{"formula": "tin sesquioxide (Sn₂O₃)", "sg": "P2₁/c", "case": "with the lattice vectors of Pb₂O₃", "xc": "DFT-PBE", "hole conductivity effective mass (directional harmonic mean) [mₑ]": 1.589}
{"formula": "Ba2PSbO6", "sg": "Fm-3m", "xc": "DFT-r2SCAN", "hole conductivity effective mass (directional harmonic mean) [mₑ]": 0.916}
{"formula": "GeHfO₃", "sg": "Amm2", "case": "with the lattice vectors of GeTiO₃", "xc": "DFT-PBE", "hole conductivity effective mass (directional harmonic mean) [mₑ]": 0.709}
{"formula": "3R-molybdenum disulfide", "case": "-1% (0001) biaxial strain", "xc": "non-SCC DFTB+LJ (tight binding)", "hole conductivity effective mass (directional harmonic mean) [mₑ]": 0.707, "measured": "unstrained MoS2 (2H, P63/mmc): hole mass = 0.8 m_e (in the basal plane, 20 K, ARPES)"}
{"formula": "Y3Sc2InN6", "sg": "P2/m", "case": "-1.5% uniaxial strain along [100]", "xc": "PW91", "hole conductivity effective mass (directional harmonic mean) [mₑ]": 0.483}
{"formula": "In₂GaAlS₅O", "sg": "Cm", "xc": "DFT-PBEsol", "remark": "doubtful", "hole conductivity effective mass (directional harmonic mean) [mₑ]": 0.662}
{"formula": "Cu₂AlGaO₄", "sg": "P3̄m1", "case": "-2.4% (101̄0) biaxial strain", "xc": "DFT-PBE", "remark": "doubtful", "hole conductivity effective mass (directional harmonic mean) [mₑ]": 3.008}
{"formula": "ZrPtS₄", "sg": "P2/m", "xc": "GLLB-SC", "hole conductivity effective mass (directional harmonic mean) [mₑ]": 0.532}
{"formula": "high quartz (silica)", "case": "+2% (0001) biaxial strain", "xc": "optB88-vdW", "remark": "doubtful", "hole conductivity effective mass (directional harmonic mean) [mₑ]": 2.551}
{"formula": "Pb2CuTeO6", "sg": "I4/m", "case": "+1% biaxial strain in the (001) plane", "xc": "r²SCAN+rVV10", "hole conductivity effective mass (directional harmonic mean) [mₑ]": 1.342, "maximum local spin moment [μB]": 0.693, "ΔE vs. the undeformed cell [meV per atom]": 1.546, "mean in-plane normal stress in the tension-positive convention [GPa]": 1.939}
{"formula": "ScAlN2", "sg": "R-3m", "case": "+3% uniaxial strain along [11-20], other dimensions held", "xc": "DFT-r2SCAN", "hole conductivity effective mass (directional harmonic mean) [mₑ]": 0.485, "ΔE vs. the undeformed cell [meV per atom]": 13.00, "uniaxial stress (tension positive) [GPa]": 13.50}
{"formula": "Al3InN4", "sg": "Pm-3m", "case": "at 9 GPa", "xc": "DFT-PBE", "remark": "doubtful", "hole conductivity effective mass (directional harmonic mean) [mₑ]": 0.411}
{"formula": "Na₆TaNbO₁₆", "sg": "C2", "xc": "DFT-PBE", "remark": "doubtful", "hole conductivity effective mass (directional harmonic mean) [mₑ]": 5.834}
{"formula": "AlBAs₂", "sg": "R3m", "case": "uniaxial strain ∥ [11̄00]: +1.2%", "xc": "DFT-PBE", "hole conductivity effective mass (directional harmonic mean) [mₑ]": 0.192, "ΔE vs. the undeformed cell [meV per atom]": 1.149, "uniaxial stress (tension positive) [GPa]": 1.637}
{"formula": "zirconium titanate (ZrTiO₄)", "sg": "Pc", "case": "-2.4% (010) biaxial strain", "xc": "DFT-PBEsol", "hole conductivity effective mass (directional harmonic mean) [mₑ]": 2.057}
{"formula": "InLiH₂F₂", "sg": "R3m", "xc": "PBE+D3(BJ)", "hole conductivity effective mass (directional harmonic mean) [mₑ]": 0.850}
{"formula": "K5Sr2Sb3", "sg": "I4/mmm", "xc": "DFT (LDA)", "hole conductivity effective mass (directional harmonic mean) [mₑ]": 0.513}
{"formula": "SnSiO4", "sg": "Pmma", "xc": "LAK", "remark": "doubtful", "hole conductivity effective mass (directional harmonic mean) [mₑ]": 1.711}
{"formula": "14H-SiC", "sg": "P3m1", "case": "+3% biaxial strain in the (10-10) plane, other dimensions held", "xc": "GFN1-xTB (tight binding)", "hole conductivity effective mass (directional harmonic mean) [mₑ]": 1.055, "ΔE vs. the undeformed cell [meV per atom]": 30.17, "mean in-plane normal stress in the tension-positive convention [GPa]": 13.42, "measured": "unstrained SiC (phase not stated): hole mass = 1 m_e (mean value)"}
{"formula": "SiGe", "sg": "Imm2", "case": "-0.5% (010) biaxial strain", "xc": "DFT-PBEsol", "remark": "doubtful: the gap is so narrow that the bands may be inverted", "hole conductivity effective mass (directional harmonic mean) [mₑ]": 0.148}
{"formula": "KNaH₂Se₂", "sg": "Pm", "case": "with the lattice vectors of KNaH₂S₂", "xc": "DFT-PBE", "hole conductivity effective mass (directional harmonic mean) [mₑ]": 0.684}
{"formula": "Li₄FeF₇", "sg": "F4̄3m", "xc": "DFT-PBEsol", "remark": "doubtful", "hole conductivity effective mass (directional harmonic mean) [mₑ]": 5.611}
{"formula": "AlB₃N₄", "sg": "Imm2", "case": "1 GPa", "xc": "PBE+D3(BJ)", "remark": "doubtful", "hole conductivity effective mass (directional harmonic mean) [mₑ]": 1.134}
{"formula": "Cs4AsF", "sg": "R-3m", "xc": "PBE+D3(BJ)", "remark": "doubtful: the gap is so narrow that the bands may be inverted", "hole conductivity effective mass (directional harmonic mean) [mₑ]": 1.512}
{"formula": "Sn₃GeO₈", "sg": "Pmmm", "case": "-1.5% (001) biaxial strain", "xc": "DFT (LDA)", "hole conductivity effective mass (directional harmonic mean) [mₑ]": 1.543}
{"formula": "hafnium titanate (HfTiO₄)", "sg": "Pmc2₁", "case": "+0.75% (100) biaxial strain", "xc": "r²SCAN+D3(BJ)-ATM", "hole conductivity effective mass (directional harmonic mean) [mₑ]": 3.506}
{"formula": "W3MoTe8", "sg": "P-6m2", "xc": "rSCAN", "remark": "doubtful", "hole conductivity effective mass (directional harmonic mean) [mₑ]": 0.514}
{"formula": "MgZnO2", "sg": "Cm", "case": "+3% biaxial strain in the (001) plane", "xc": "DFT-PBEsol", "hole conductivity effective mass (directional harmonic mean) [mₑ]": 0.817, "ΔE vs. the undeformed cell [meV per atom]": 11.16, "mean in-plane normal stress in the tension-positive convention [GPa]": 5.044}
{"formula": "Ga₃AlN₄", "sg": "Pm", "case": "-2% (001) biaxial strain", "xc": "DFT-PBE", "hole conductivity effective mass (directional harmonic mean) [mₑ]": 0.558, "ΔE vs. the undeformed cell [meV per atom]": 11.08, "mean in-plane normal stress in the tension-positive convention [GPa]": -7.814}
{"formula": "Al₅As₄Sb", "sg": "R3m", "case": "with the lattice vectors of Ga₅As₄Sb", "xc": "DFT-PBE", "hole conductivity effective mass (directional harmonic mean) [mₑ]": 0.262}
{"formula": "NaYZr₂O₆", "sg": "Pmm2", "xc": "DFT-PBEsol", "remark": "doubtful", "hole conductivity effective mass (directional harmonic mean) [mₑ]": 1.984}
{"formula": "LuYO3", "sg": "P3m1", "xc": "DFT (LDA)", "hole conductivity effective mass (directional harmonic mean) [mₑ]": 0.879}